Simulation summary

Within revPBE, TaNbMo2 (space group P2/m) is found to have an average DOS within approximately ±0.2 eV of the Fermi level of 0.706 states/eV per atom and a mean Fermi velocity ⟨v_F⟩ of 5.738 10⁵ m/s.
Within LDA (VWN), W2S3Se (space group P3m1) (+1% biaxial strain in the (0001) plane) is found to have a calculated band gap of 0.7 eV.
LuYO3 (space group P3m1) was studied in GGA-PBE, where its lowest optical phonon frequency at Γ (imaginary shown as negative) equals 115.8 cm^-1.
In the lab, Ru (P63/mmc) shows a longitudinal speed of sound of 6530 m/s and a transverse speed of sound of 3668 m/s, or 3.668 km/s (polycrystal, 293 K). In the lab, Ru (hcp, P63/mmc) shows a Poisson's ratio of 0.25 (298 K, annealed). In the lab, Ru (hexagonal, P63/mmc) shows a Debye temperature of 600 K (approximate). face-centered cubic ruthenium was studied in DFT-LDA, where its elastic stiffness coefficient c44 equals 286.6 GPa, its ν_H equals 0.249, its aggregate compressional wave velocity V_P equals 7.142 km/s, its polycrystalline transverse sound velocity equals 4.128 km/s and its elastic-constant Debye temperature T_D equals 578.0 K.
Ag2InGaTe4 (space group Ama2, orthorhombic) (-2% biaxial strain in the (001) plane) was studied in PET-OMAD-S (machine-learned potential), where its volume equals 31 Å^3/atom.
Pb2BiNbO6 (space group Pmm2) was studied in revPBE, where its calculated min. direct gap equals 1.695 eV.
An isolated sheet of Hf4SeS3Te4 was studied in r2SCAN meta-GGA, where its work function Φ equals 4.7 eV.
When Pt3Fe (Pm-3m) is measured, the ordered moment is 3.3 μB (for Fe, neutron diffraction). Within SCAN, L12 Pt3Fe (space group Pm-3m) (remark: not the ground state) is found to have an average DOS within approximately ±0.2 eV of the Fermi level of 0.807 states/eV per atom, a mean Fermi velocity ⟨v_F⟩ of 4.177 10⁵ m/s, an electron spin polarization in an energy window around E_F of -17.10 % and a largest atomic spin magnetic moment of 3.532 μ_B.
Within MS2, Ge11Si (space group Cm) (remark: doubtful: the gap is so narrow that the bands may be inverted) is found to have an average electron effective mass of 0.02 m_e.
LiCaInF6 (space group P-31c, trigonal) was studied in GGA-PBE, where its lowest optical phonon frequency at Γ (imaginary shown as negative) equals 79.17 cm^-1, its mean high-frequency relative permittivity equals 2.192, its n_∞ (orientational average) equals 1.480 and its birefringence Δn (n_e − n_o) equals -0.017.
Within GLLB-SC, CdZnTe2 (space group R3m, rhombohedral) (-1% uniaxial strain along [11-20]) is found to have an average electron effective mass of 0.08 m_e.
KYSn2O6 (space group Amm2, orthorhombic) (at 5 GPa) was studied in GGA-PBEsol, where its calculated band gap equals 1.9 eV.
Within GGA-PBEsol, FeNiSn2 (space group P6/mmm, hexagonal) is found to have a magnetic moment of 0.4 μ_B/atom.
Within PET-OMAD-S (machine-learned potential), Ge11Si3 (space group Cm, monoclinic) is found to have an enthalpy of formation of 0.0 eV/atom.
Within GGA-PBE, MnRh3Pd3P4 (space group Amm2, orthorhombic) is found to have a volume of 14 Å^3/atom.
Within GGA-PBEsol, orthorhombic La-123 (+3% biaxial strain in the (001) plane, other dimensions held) (remark: doubtful) is found to have an average DOS within approximately ±0.4 eV of the Fermi level of 0.459 states/eV per atom.